DFT results

Compound & Space group & System & expt. & Method & Remark & Average volume per atom [Å³ per atom] \\
\hline
hexagonal Al1 Ga1 In2 O6 & P-6m2, #187 & - & - & PBEsol & - & 11.3 \\
hexagonal manganese bismuth & P63/mmc, #194 & biaxially strained by -2.25% in the (11-20) plane & - & PET-OMat-S (machine-learned potential) & - & 22.7 \\
orthorhombic B1 In3 N4 & Cmc21, #36 & - & - & PBE & - & 12.7 \\
trigonal Al1 B1 N2 & P-3m1, #164 & - & - & PET-OMAD-S+D3(BJ) (machine-learned potential) & - & 12.1 \\
monoclinic ordered TiSi0.25Ge0.75 & Cm, #8 & - & - & PBE & - & 17.5 \\
A15 Nb3Pt & Pm-3n & -2% uniaxial strain along [110] & unstrained Nb3Pt (Pm-3n): volume 16.96 Å³/atom (diffraction) & PBEsol & - & 16.7 \\
orthorhombic As2 In4 P1 Sb1 & Amm2, #38 & +0.8% [010] uniaxial strain & - & r2SCAN & - & 29.6 \\
rhombohedral C3 Ge2 & R-3m, #166 & - & - & GFN1-xTB (tight binding) & doubtful: it relaxed to a cell whose proportions differ from the given one's by over 8% & 11.7 \\
hexagonal Ir1 Ru1 & P-6m2, #187 & biaxially strained by -3% in the (0001) plane & - & PET-OMat-S (machine-learned potential) & - & 13.6 \\
In6Se7 & P21/m & -2.25% biaxial strain in the (100) plane & unstrained In6Se7 (P21): volume 25.55 Å³/atom (diffraction) & PBEsol & - & 24.7 \\
monoclinic B4 Co1 Fe1 Ni2 & Pm, #6 & -1.2% [100] uniaxial strain & - & PBE & - & 7.9 \\
monoclinic Ag2 Ni3 Sn2 & Cm, #8 & biaxially strained by -3% in the (010) plane & - & PBEsol & - & 15.8 \\
rhombohedral Co8 Cu2 Ta1 Ti1 & R3m, #160 & -1% [0001] uniaxial strain & - & EAM (force field) & - & 12.5 \\
Pb3Si5 & P3m1 & - & - & PBE & - & 27.4 \\
Li2MgZnH6 & Fm-3m & - & - & PBEsol & - & 9.6 \\
rhombohedral scandia & R-3c, #167 & - & Sc2O3 (Ia-3): volume 11.80 Å³/atom (diffraction) & PBEsol & - & 11.5 \\
monoclinic Li2 Nb1 O6 Ta1 & C2, #5 & biaxially strained by +1% in the (100) plane & - & r2SCAN & - & 12.2 \\
AlB2-type hafnium diboride & - & +1.5% [0001] uniaxial strain & unstrained HfB2 (P6/mmm): volume 9.90 Å³/atom (diffraction) & PET-OMat-S (machine-learned potential) & - & 10.0 \\
rhombohedral Ga2 In1 N3 & R3, #146 & biaxially strained by +2.4% in the (0001) plane & - & PBE & - & 13.6 \\
As2Te3 & C2/m & - & volume 28.35 Å³/atom (300 K, diffraction) & PBEsol+D3 & - & 27.5 \\
GaAlP2 & P-4m2 & - & - & LDA & - & 19.9 \\
Li2ZrMn3O8 & Cc & - & - & PBE+U & - & 10.9 \\
orthorhombic B3 C1 Cr3 V1 & Amm2, #38 & - & - & MACE-MPA-0 (machine-learned potential) & - & 8.2 \\
SnHf2SiO8 & Pm & - & - & SevenNet-0+D3(BJ) (machine-learned potential) & - & 11.3 \\
orthorhombic As1 Ga3 Sb2 & Imm2, #44 & - & - & PBE & - & 27.9 \\
monoclinic Ag1 Cu1 Se3 Sn1 & Cm, #8 & - & - & MACE-MPA-0 (machine-learned potential) & - & 26.1 \\
rhombohedral Cd4 Ni1 Se5 & R3m, #160 & under 2 GPa & - & LDA & - & 24.4 \\
orthorhombic K4 P2 Zn1 & C2221, #20 & - & K4 P2 Zn1 (R-3m): volume 34.53 Å³/atom (diffraction) & LDA & - & 28.9 \\
rhombohedral Au2 Pb1 Sn2 Zn1 & R3m, #160 & - & - & r2SCAN & - & 24.3 \\
tetragonal Ge1 Ni1 Pd1 Si1 & P4mm, #99 & biaxially strained by +1.6% in the (100) plane & - & PBE & - & 14.1 \\
orthorhombic Al1 As6 B5 & Amm2, #38 & - & - & rev-vdW-DF2 & - & 19.4 \\
rutile titanium dioxide & P42/mnm, #136 & biaxially strained by -1.2% in the (001) plane & unstrained TiO2 (P42/mnm): volume 10.40 Å³/atom (diffraction) & Buckingham (force field) & - & 10.0 \\